Simulation summary

CaPb2SnTe4 [P2/m], -1.2% uniaxial strain along [001]
functional: HSE06
lattice parameter along the a axis: 7.952 Å
lattice constant b: 4.568 Å
cell parameter along the c axis: 7.818 Å
ρ_calc: 6.721 g cm⁻³
mean nearest-neighbour distance: 3.202 Å
minimum first-shell distance around Pb: 3.254 Å

Ca3Ga2O6 [I4/mmm]
functional: r2SCAN
lattice parameter along the a axis: 3.766 Å
cell parameter along the c axis: 18.96 Å
ρ_calc: 4.393 g cm⁻³
mean nearest-neighbour distance: 2.001 Å
minimum first-shell distance around Ga: 1.853 Å
maximum distance from Ga to its first-shell neighbors: 1.923 Å

Sr2MgIn3 [Cm]
functional: r2SCAN
lattice parameter along the a axis: 11.84 Å
lattice constant b: 5.046 Å
cell parameter along the c axis: 8.195 Å
ρ_calc: 5.004 g cm⁻³
mean nearest-neighbour distance: 3.123 Å
lattice angle β of the conventional cell: 132.5 deg

aluminum nitride
functional: r2SCAN
lattice parameter along the a axis: 3.105 Å
cell parameter along the c axis: 4.975 Å
ρ_calc: 3.277 g cm⁻³
mean nearest-neighbour distance: 1.887 Å
Al–neighbour distance averaged over the 4 closest atoms: 1.890 Å
experiment: a = 3.11, c = 4.98 Å (bulk), density 3.255 g/cm³ (hexagonal, 298 K)

Pb4SeTe3 [P4/mmm]
functional: HSE06
lattice parameter along the a axis: 4.553 Å
cell parameter along the c axis: 12.88 Å
ρ_calc: 8.024 g cm⁻³
mean nearest-neighbour distance: 3.175 Å
minimum first-shell distance around Pb: 3.113 Å
maximum distance from Pb to its first-shell neighbors: 3.328 Å

MgCd3Hg2Te6 [P3m1], +2.4% [1-100] uniaxial strain
functional: r2SCAN
lattice parameter along the a axis: 4.699 Å
cell parameter along the c axis: 22.61 Å
ρ_calc: 5.974 g cm⁻³
mean nearest-neighbour distance: 2.836 Å
minimum first-shell distance around Hg: 2.845 Å
maximum distance from Hg to its first-shell neighbors: 2.863 Å

Mg2Pd [P-3m1]
functional: r2SCAN
lattice parameter along the a axis: 4.580 Å
cell parameter along the c axis: 5.729 Å
ρ_calc: 4.948 g cm⁻³
mean nearest-neighbour distance: 2.748 Å

SnGeSiO6 [P312]
functional: HSE06
lattice parameter along the a axis: 4.751 Å
cell parameter along the c axis: 4.395 Å
ρ_calc: 6.097 g cm⁻³
mean nearest-neighbour distance: 1.824 Å

In2Al2AsSb3 [P3m1]
functional: r2SCAN
lattice parameter along the a axis: 4.408 Å
cell parameter along the c axis: 14.51 Å
ρ_calc: 4.921 g cm⁻³
mean nearest-neighbour distance: 2.641 Å

zirconium monotelluride [P-6m2], +1.5% [11-20] uniaxial strain
functional: r2SCAN
lattice parameter along the a axis: 3.808 Å
cell parameter along the c axis: 3.851 Å
ρ_calc: 7.442 g cm⁻³
mean nearest-neighbour distance: 2.925 Å
minimum first-shell distance around Zr: 2.925 Å
maximum distance from Zr to its first-shell neighbors: 2.934 Å
experiment: unstrained ZrTe (P-6m2): a = 3.763, c = 3.862 Å (diffraction)

NaLiCdO2 [C2/m], (001) plane strained biaxially by +1.5%
functional: HSE06
lattice parameter along the a axis: 11.75 Å
lattice constant b: 3.445 Å
cell parameter along the c axis: 6.657 Å
ρ_calc: 4.357 g cm⁻³
mean nearest-neighbour distance: 2.059 Å
minimum first-shell distance around Cd: 2.123 Å

Fr2Na3I5 [C2/m]
functional: PBEsol
lattice parameter along the a axis: 17.25 Å
lattice constant b: 4.950 Å
cell parameter along the c axis: 12.27 Å
ρ_calc: 4.443 g cm⁻³
mean nearest-neighbour distance: 3.277 Å
lattice angle β of the conventional cell: 124.9 deg

Mg4ZnCdS6 [C2/m]
functional: r2SCAN
lattice parameter along the a axis: 19.18 Å
lattice constant b: 3.698 Å
cell parameter along the c axis: 6.415 Å
ρ_calc: 3.618 g cm⁻³
mean nearest-neighbour distance: 2.596 Å
lattice angle β of the conventional cell: 109.5 deg

Zr6PtPd [Pm-3]
functional: r2SCAN
lattice parameter along the a axis: 5.458 Å
ρ_calc: 8.670 g cm⁻³
mean nearest-neighbour distance: 2.786 Å

InAl3Se4 [P63mc], at a pressure of 4.5 GPa
functional: r²SCAN+D3(BJ)
lattice parameter along the a axis: 3.713 Å
cell parameter along the c axis: 31.27 Å
ρ_calc: 4.551 g cm⁻³
mean nearest-neighbour distance: 2.457 Å
minimum first-shell distance around Al: 2.416 Å
maximum distance from Al to its first-shell neighbors: 2.606 Å

Ba2LaTaO6 [R-3], (0001) plane strained biaxially by -3%
functional: r2SCAN
lattice parameter along the a axis: 5.972 Å
cell parameter along the c axis: 15.42 Å
ρ_calc: 7.222 g cm⁻³
mean nearest-neighbour distance: 2.162 Å
minimum first-shell distance around O: 1.989 Å
maximum distance from O to its first-shell neighbors: 1.989 Å